crystal	space group	case	experiment	method	result
InSiS	R3̄m	-	-	DFT-HSE06	calculated band gap 1.66 eV
filled skutterudite NaFe₄Sb₁₂	-	wavelength: 633, thickness: 10	-	r²SCAN, from the optical spectrum	plasma energy of the free electrons 1.64 eV
Ag₂HgGeTeSe₃	P1	-	-	r²SCANh	net moment 0.00 μB/atom
TaMo₂B₂	P4/mbm	-	-	DFT-r2SCAN	root-mean-square Fermi velocity 4.83 10⁵ m/s; plasma frequency along a 5.27 eV; plasma frequency along b 5.27 eV; plasma frequency along c 4.55 eV
Mn₇(PO₄)₆	P1̄	-	-	DFT-r2SCAN	free path beyond which half of the heat is carried at 300 K by the Boltzmann equation in r2SCAN 1.4 nm; share of the heat-carrying phonons' scattering that is by four-phonon collisions at 300 K by the Boltzmann equation in r2SCAN 14.8 %
Nb₃In	Pm3̄n	-	-	r²SCAN, from the Fermi surface	mean plasma frequency 4.13 eV
Sc₄Bi₃Se	Cmmm	-	-	DFT-r2SCAN	density 7.22 g/cm³; energy above competing phases 46 meV/atom; cohesive energy 4.24 eV/atom; states at Fermi level 0.34 per eV per atom
open-framework silicon (Si24)	Cmcm	-	Si (Fd-3m): shear modulus = 63.7 GPa (300 K, sqrt(C44(C11-C12)/2) from single-crystal constants); Si (phase not stated): Young's modulus = 160 GPa (polycrystal, microscale structure)	DFT-r2SCAN	shear modulus 52 GPa; Young's modulus 130 GPa
Mg₃HgTe₄	P4̄3m	-	-	Boltzmann equation in r²SCAN	share of the lattice thermal conductivity that is tunnelling between modes at 300 K by the Boltzmann equation in r2SCAN 3.41 %; ratio of the best direction's lattice thermal conductivity to the worst's at 300 K by the Boltzmann equation in r2SCAN 1.00; lattice thermal conductivity in its worst direction at 300 K by the Boltzmann equation in r2SCAN 2.50 W/(m K); mean width of the phonons, as a share of their frequency, at 300 K by the Boltzmann equation in r2SCAN 1.81 %; mean lattice thermal conductivity in r2SCAN at 300 K 2.5 W/(m K)
CuAlSeS	Cc	-	-	DFT-r2SCAN	density 4.21 g/cm³; energy above competing phases 5 meV/atom; cohesive energy 4.10 eV/atom
Sr₃Ag₂O₅	Immm	-	-	DFT-r2SCAN	free path beyond which half of the heat is carried at 300 K by the Boltzmann equation in r2SCAN 11.0 nm; share of the heat-carrying phonons' scattering that is by four-phonon collisions at 300 K by the Boltzmann equation in r2SCAN 9.6 %
Sm3GaO6	Cmc21	-	-	Boltzmann equation in r²SCAN	share of the lattice thermal conductivity that is tunnelling between modes at 300 K by the Boltzmann equation in r2SCAN 6.80 %; ratio of the best direction's lattice thermal conductivity to the worst's at 300 K by the Boltzmann equation in r2SCAN 1.48; lattice thermal conductivity in its worst direction at 300 K by the Boltzmann equation in r2SCAN 4.21 W/(m K); mean width of the phonons, as a share of their frequency, at 300 K by the Boltzmann equation in r2SCAN 1.98 %; mean lattice thermal conductivity in r2SCAN at 300 K 5.1 W/(m K)
cobalt(III) phosphate (CoPO₄)	Cc	-	-	HSE06, on the structure from r²SCAN+U	electronic permittivity in HSE06 3.14
Mg4ZrN4	P-1	-	-	r²SCAN+rVV10	volume 12.7 Å³/atom
Y₄O₄S₃	Amm2	-	-	DFT-HSE06	calculated band gap 3.09 eV
Sr2SnBi2	Immm	-	-	r²SCAN+rVV10	width of the hyperbolic range of photon energy 0.60 eV; chroma C* 2; lightness L* 76.8; redness a* 1; yellowness b* -2; least plasma energy over polarisations 1.95 eV
As₁₆S₁₇	P2	-	-	r²SCAN+rVV10	net moment 0.00 μB/atom
Pd₅InSe₂	I4/mmm	-	-	r²SCAN+rVV10	shear modulus 30 GPa; Young's modulus 78 GPa
magnesium zirconate (MgZrO₃)	R3c	-	-	DFT-r2SCAN	volume 11.5 Å³/atom
SrErCd₄	P6/mmm	-	-	anisotropic Eliashberg theory in r²SCAN	superconducting temperature by anisotropic Eliashberg theory in r2SCAN 0.0 K
Ag₂ZnIn₂S₅	C222₁	-	-	r²SCAN, static, by perturbation theory	powder-averaged static d 12.51 pm/V; largest static d for like polarisations 17.10 pm/V
Li₂VF₆	P4₂/mnm	-	-	DFT-HSE06	highest vibration at Γ, without the longitudinal shift, in HSE06 697 cm⁻¹; strength of the strongest infrared line in HSE06 1132 km/mol per formula unit; strength per volume of all the infrared lines in HSE06 39.77 km/mol per Å³; share of the strongest infrared line in the strength of all, in HSE06 30 %; frequency of the strongest infrared line in HSE06 554 cm⁻¹
RbTe	P6₃/mmc	-	-	vdW-DF-cx	volume 45.0 Å³/atom
Cu3Ti-type Cu₃Sn	-	-	bulk modulus = 113.8 GPa (ultrasonic pulse-echo)	DFT-r2SCAN	bulk modulus 125 GPa